DFT results

| compound | space group | system | observed | method | remark | result |
|---|---|---|---|---|---|---|
| K2NbCl2Br4 | C2/m | at 1 GPa | - | PBEsol+DMFT | - | largest paramagnetic-state d-shell local moment at long times 0.929 Bohr magnetons; largest instantaneous d-shell magnetic moment 1.651 Bohr magnetons |
| ordered Mg0.25Cd0.75Te | P-4m2, no. 115 | on the lattice of MgZn3Te4 | - | DFT (PBEsol) | - | average nearest-neighbor distance 2.662 angstrom; ⟨d⟩ from the Cd site to its 4 NNs 2.680 angstrom |
| GaBN2 | P-6m2, no. 187 | at 2 GPa | - | r2SCAN+D4 | doubtful | hole eff. mass (directional harmonic avg.) 0.512 m_0 |
| Ba4AgAuO6 | Cmcm, no. 63 | - | - | DFT (PBEsol) | - | hole eff. mass (directional harmonic avg.) 0.783 m_0 |
| InSb | C2/m | - | InSb (F-43m): formation enthalpy = -30.5 kJ/mol, or -0.158 eV/atom | RPA@r2SCAN | - | formation energy per atom 0.1 eV/atom |
| In2PbF4 | I4/mmm, no. 139 | - | - | rev-vdW-DF2 | - | lowest photon energy hν with α ≥ 10 μm⁻¹ 2.407 eV; spectral reflectance at 589 nm 25.14 %; refractive index n (λ = 589 nm) 3.011; k at 589 nm 0.019; refractive index n (λ = 193 nm) 1.532; k at 193 nm 0.918 |
| Re3S3Se2Te | Cm | - | - | r2SCAN+D3(BJ) | - | formation energy per atom -0.3 eV/atom |
| SrIn2O4 | Ama2, no. 40 | -0.75% biaxial strain in the (001) plane | - | DFT (r2SCAN) | - | unit-cell parameter a 8.881 angstrom; lattice parameter b 9.316 angstrom; lattice parameter c 5.897 angstrom; mass per unit volume 5.191 g/cm³; average nearest-neighbor distance 2.095 angstrom; shortest In–X distance (X in the first shell) 2.027 angstrom |
| Mg2SnHg2Te5 | R3m, no. 160 | - | - | SCAN | - | density of states within about 0.2 eV of the Fermi energy 0.206 states/eV per atom |
| Nb2TiGeC4 | P3m1, no. 156 | - | - | MACE-MPA-0 (machine-learned potential) | without LO-TO splitting | highest phonon wavenumber at q = 0 (without LO–TO splitting) 551 cm^-1 |
| Na2Hg2CaBi2 | R-3m, no. 166 | - | - | vdW-DF-C09 | - | formation energy per atom -0.4 eV/atom |
| Ba3OS2 | P-3m1, no. 164 | P-3m1 order with 17% unlike pairs | - | hybrid DFT (HSE06) | - | mass per unit volume 4.781 g/cm³; average nearest-neighbor distance 3.037 angstrom; unit-cell parameter a 4.308 angstrom; lattice parameter c 21.27 angstrom |